First-principles data

Within r²SCAN, orthorhombic Li-Cu-In compound Li6Cu2In in Immm, No. 71 is found to have a density of 3.384 g/cc, a ⟨d_NN⟩ of 2.536 angstrom, a unit-cell parameter a of 4.332 angstrom, a b-axis lattice constant of 7.833 angstrom, a c-axis lattice parameter of 8.203 angstrom and a mean distance between the lithium site and the 12 closest atoms of 2.811 angstrom.

orthorhombic Au2CdGeS4 in Pmn2_1, No. 31 (+1.6% biaxial strain in the (100) plane) was studied in GGA-PBEsol, where its computed band gap equals 0.85 eV.

Within PET-OMat-S (machine-learned potential), orthorhombic Mo-Nb compound Mo3Nb in Cmcm, No. 63 (remark: without LO-TO splitting) is found to have a highest optical phonon frequency at Γ of 260 1/cm.

Within r²SCAN, tetragonal Pt-Co-Ga compound Pt4Co4Ga in I4/mmm, No. 139 is found to have a ΔH_f of -0.20 eV atom⁻¹.

Pd3Sn4 in R-3m was studied in PET-MAD-S 1.6 (machine-learned potential) (remark: without LO-TO splitting), where its highest optical phonon frequency at Γ equals 189 1/cm.

rhombohedral Al2Ga3P4Sb in R3m, No. 160 (-0.75% biaxial strain in the (11-20) plane) was studied in HSE, where its computed E_g^dir equals 0.742 eV and its median photon energy of the optical transitions equals 5.194 eV.

Within GGA-PBEsol, orthorhombic AsCLu3 in Cmcm, No. 63 is found to have a D(E) averaged from about 0.2 eV below to about 0.2 eV above E_F of 0.739 states/eV per atom.

tetragonal Ru-Cu-Al compound Ru4CuAl3 in P4/mmm, No. 123 was studied in MACE-MPA-0 (machine-learned potential), where its ΔH_f equals -0.39 eV atom⁻¹.

trigonal K2NaTa3O9 (potassium sodium tantalum oxide) in P-3m1, No. 164 was studied in r²SCAN (remark: doubtful), where its hole effective mass m_h* harmonically averaged over directions equals 1.509 m_e.

Within HSE, tetragonal Sr2LiAuO4 (strontium lithium gold oxide) in P4/mmm, No. 123 is found to have a ΔH_f of -1.92 eV atom⁻¹.

Within PBEsol+SOC, tetragonal Ir-Pt compound Ir8Pt in I4/mmm, No. 139 is found to have a D(E) averaged from about 0.2 eV below to about 0.2 eV above E_F of 1.002 states/eV per atom.

Within GGA-PBEsol, rhombohedral Cl6Ge2LiNa in R3, No. 146 (remark: doubtful) is found to have a c-axis lattice parameter of 18.79 angstrom.

tetragonal AgCaFTe in P4/nmm, No. 129 (-0.5% uniaxial strain along [001]) was studied in HSE (remark: doubtful), where its hole effective mass m_h* harmonically averaged over directions equals 0.577 m_e.

Sc3Au2Zn in P4/mmm was studied in GGA-PBEsol, where its ΔH_f equals -0.68 eV atom⁻¹.

tetragonal Pt-Ni-Cu compound Pt4NiCu5 in P4/mmm, No. 123 was studied in PET-OMat-S (machine-learned potential), where its volume equals 13.3 A^3/atom.

Within HSE06+D3, monoclinic arsenic(II) sulfide (AsS) in C2/c, No. 15 (at 1.5 GPa) is found to have a volume of 23.6 A^3/atom. Measurements on AsS (C2/c) at ambient pressure find a volume of 25.08 Å³/atom (diffraction).